DFT results

Ta6Mo5Co [Immm, no. 71] by r2SCAN+rVV10 -> atomic volume 16.1 Å3/atom
CdZn4Se2Te3 [R3m, no. 160] by Stillinger-Weber (force field) -> atomic volume 26.9 Å3/atom
Hf10Zn4AlGa [Cmmm, no. 65] by DFT-HSE06 -> atomic volume 19.3 Å3/atom
ordered Hg0.5Zn0.5Te [P3m1, no. 156] by B1WC -> atomic volume 30.8 Å3/atom
Hg2Zn3Se3Te2 [Cm, no. 8] by DFT-PBEsol -> atomic volume 27.0 Å3/atom
K2TlPO4 [I-42m, no. 121] by DFT-PBEsol -> atomic volume 17.5 Å3/atom
Hf3Zr2N4 [C2/m, no. 12] by SevenNet-l3i5 (machine-learned potential) -> atomic volume 13.2 Å3/atom
InAlPSb [Cm, no. 8] by PET-OMAD-S (machine-learned potential) -> atomic volume 26.8 Å3/atom
AlGaP2S6Se2 [P1, no. 1] by PET-MAD-S 1.6+D3(BJ) (machine-learned potential) -> atomic volume 23.1 Å3/atom
RbMoBr6 [R-3m] by DFT-r2SCAN -> atomic volume 33.4 Å3/atom
rock-salt CaTe [Fm-3m] by GAM -> atomic volume 34.4 Å3/atom; vs lab value: volume 31.93 Å³/atom (diffraction)
FrCdI3 [C2/m, no. 12] by r2SCAN+rVV10 -> atomic volume 46.2 Å3/atom
Y2TaNbN4O2 [Pm] by HSE12+SOC -> atomic volume 12.9 Å3/atom
La3Pd2CuIn3 [P-62m, no. 189] by PET-OMAD-S (machine-learned potential) -> atomic volume 22.9 Å3/atom
MgLaPdSi2 [I-4m2, no. 119] by DFT-r2SCAN -> atomic volume 19.3 Å3/atom
ordered HfSi0.25Ge0.75 [Pm-3m, no. 221] by DFT-PBEsol -> atomic volume 19.3 Å3/atom